Q: What does MACE-MPA-0 (machine-learned potential) give for Pt2ZnAg in P4/mmm (-2% biaxial strain in the (001) plane) (remark: without LO-TO splitting)?
A: The highest-frequency Γ mode without LO–TO splitting is 181 cm^-1.

Q: What does DFT (PBE) give for GeSi in No. 51 (remark: without LO-TO splitting)?
A: The highest-frequency Γ mode without LO–TO splitting is 465 cm^-1.
When Si0.5Ge0.5 (diamond-type random alloy, Fd-3m) is measured, the highest zone-centre phonon is 490 cm⁻¹ (film, 300 K, Raman scattering).

Task: estimate the DFT (PBE) result for a nanosheet of Se₄TiZr (remark: without LO-TO splitting).
Answer: highest-frequency Γ mode without LO–TO splitting 274 cm^-1

Task: estimate the vdW-DF-cx result for AgBiO2 in R-3m (remark: without LO-TO splitting).
Answer: highest-frequency Γ mode without LO–TO splitting 541 cm^-1

Task: estimate the PET-MAD-S 1.6 (machine-learned potential) result for AgLuO₁₂Ta₄ in No. 2 (remark: without LO-TO splitting).
Answer: highest-frequency Γ mode without LO–TO splitting 851 cm^-1

Q: What does PET-MAD-S 1.6 (machine-learned potential) give for L12 LaSn₃ in No. 221 (+2.25% uniaxial strain along [001]) (remark: without LO-TO splitting)?
A: The highest-frequency Γ mode without LO–TO splitting is 127 cm^-1.

Task: estimate the PET-MAD-S 1.6 (machine-learned potential) result for BGaNSb in No. 31 (remark: without LO-TO splitting).
Answer: highest-frequency Γ mode without LO–TO splitting 887 cm^-1

Task: estimate the MACE-MPA-0 (machine-learned potential) result for Ho₂O₂S in No. 164 (remark: without LO-TO splitting).
Answer: highest-frequency Γ mode without LO–TO splitting 438 cm^-1

Task: estimate the Tersoff (force field) result for hexagonal-diamond Ge in P63/mmc (+3.6% biaxial strain in the (0001) plane) (remark: without LO-TO splitting).
Answer: highest-frequency Γ mode without LO–TO splitting 317 cm^-1
Experiment gives unstrained Ge (4-layer polytype, P63/mmc) a highest zone-centre phonon of 299 cm⁻¹ (powder, Raman).

Task: estimate the DFT (PBE) result for Al₃AsSb₂ in No. 44 (remark: without LO-TO splitting).
Answer: highest-frequency Γ mode without LO–TO splitting 332 cm^-1

Q: What does GFN1-xTB (tight binding) give for NbS₄W in No. 187 (+0.5% biaxial strain in the (0001) plane) (remark: without LO-TO splitting)?
A: The highest-frequency Γ mode without LO–TO splitting is 431 cm^-1.

Task: estimate the SevenNet-l3i5 (machine-learned potential) result for rock-salt InSb (+1.5% biaxial strain in the (001) plane) (remark: without LO-TO splitting).
Answer: highest-frequency Γ mode without LO–TO splitting 61 cm^-1
In the lab, unstrained InSb (zinc blende, F-43m) shows a highest zone-centre phonon of 180 cm⁻¹ (Raman spectroscopy).

Task: estimate the MEAM (force field) result for Fe7Co6Ni in P2/m (remark: without LO-TO splitting).
Answer: highest-frequency Γ mode without LO–TO splitting 300 cm^-1

Task: estimate the non-SCC DFTB (tight binding) result for β-quartz O₂Si (remark: without LO-TO splitting).
Answer: highest-frequency Γ mode without LO–TO splitting 1211 cm^-1
Experimentally, O2Si (P42/mnm) has a highest zone-centre phonon of 966.2 cm⁻¹ (Raman).

Task: estimate the DFT (PBE) result for BaSrTi2O6 in Amm2 (remark: without LO-TO splitting).
Answer: highest-frequency Γ mode without LO–TO splitting 686 cm^-1

Q: What does PET-OMAD-S (machine-learned potential) give for Sr2MgWS6 in I4/m (remark: without LO-TO splitting)?
A: The highest-frequency Γ mode without LO–TO splitting is 426 cm^-1.